DFT results

[PET-MAD-S 1.6 (machine-learned potential)] CrMo (Cmmm), 1 + 1 superlattice: volume = 13.6 Å³/atom
[SCAN] Pt2GeSi (Pmn21) (remark: doubtful: it includes the strain energy of another functional's geometry): E_form = -0.69 eV per atom
[PET-OMat-S (machine-learned potential)] Co2FeSi (Fm-3m, no. 225): volume = 11.1 Å³/atom
[LAK] InGaPBi (P3m1, no. 156): electronic density of states near the Fermi level (within about 0.4 eV) = 0.245 states/eV per atom
[LDA] HfZrSn2S4Se4 (P3m1, no. 156), superlattice with a 1 + 1 repeat: average electron effective mass = 0.50 m0
[LDA] ZrSeTe, sheet, two layers, parallel, Se over Se: electronic density of states near the Fermi level (within about 0.2 eV) = 0.264 states/eV per atom
[r²SCAN] Cs2Sn2IBr4Cl (P4/mmm, no. 123), superlattice with a 1 + 1 repeat: average electron effective mass = 0.14 m0
[PBE+D3(BJ)] TaS2, sheet, two layers, turned 180°, S over a hollow: a = 3.305 Å, mean NN distance = 2.468 Å, vertical height h between the lowest and highest atoms = 9.029 Å, interlayer separation d (center to center) = 5.888 Å
[MACE-MPA-0 (machine-learned potential)] MgLa2O4 (I4/mmm, no. 139): E_form = -3.31 eV per atom
[PBEsol] FeW (Pm-3m, no. 221), superlattice with a 1 + 1 repeat: net spin moment = 0.88 Bohr magnetons per atom
[LDA] CdBr2, isolated sheet, bilayer, 0° twist, Br atop Cd: bilayer binding energy = 0.116 J m-2
[revPBE] WRu2Co (P-6m2): net spin moment = 0.44 Bohr magnetons per atom
[PET-MAD-S 1.6+D3(BJ) (machine-learned potential)] AlPS2Se2 (P-4, no. 81): bulk modulus B0 = 18 GPa
[RPBE] TaAg (P4/nmm): electronic density of states near the Fermi level (within about 0.4 eV) = 0.788 states/eV per atom
[HSEsol] PbSb2Te4, isolated sheet, parallel-stacked bilayer, Te on top of Te: electron affinity (EA) = 4.32 eV
[PET-OMat-S (machine-learned potential)] InAl2As2Bi (P3m1, no. 156): volume = 28.2 Å³/atom
[PET-OMAD-S (machine-learned potential)] InGaPAs (Pmm2, no. 25), superlattice with a 1 + 1 repeat: VRH shear modulus G = 32.02 GPa, isotropic Young's modulus in the Voigt–Reuss–Hill (VRH) scheme = 82.35 GPa, isotropic Poisson ratio (VRH) = 0.286, Vickers hardness HV from an empirical formula = 4.834 GPa, polycrystalline P-wave velocity = 4.611 km/s, polycrystalline transverse sound velocity = 2.524 km/s
[SevenNet-l3i5 (machine-learned potential)] cubic perovskite CsHgF3 (Pm-3m, no. 221): volume = 20.3 Å³/atom [measured: volume 19.09 Å³/atom (diffraction)]
[rev-vdW-DF2] TiReS2TeSe (P3m1), 1 + 1 superlattice: volume = 21.0 Å³/atom
[LDA] Ti4Al2CN (P-3m1, no. 164), superlattice with a 1 + 1 repeat: electronic density of states near the Fermi level (within about 0.4 eV) = 0.442 states/eV per atom
[PBE] Fe2Co2N (P4/mmm, no. 123): volume = 10.5 Å³/atom
[r²SCAN] ScTaO4 (Cmmm, no. 65): E_form = -3.43 eV per atom
[PET-OMat-S (machine-learned potential)] ordered CsI0.5Br0.5 (Pmma, no. 51), superlattice with a 2 + 2 repeat: VRH shear modulus G = 5.85 GPa, isotropic Young's modulus in the Voigt–Reuss–Hill (VRH) scheme = 14.83 GPa, isotropic Poisson ratio (VRH) = 0.267, polycrystalline P-wave velocity = 2.096 km/s, polycrystalline transverse sound velocity = 1.182 km/s, Debye temperature (elastic) = 108.6 K
[LDA] MoSSe, isolated sheet, two stacked monolayers, same orientation, sulfur over hollow sites (remark: doubtful): electron affinity (EA) = 3.89 eV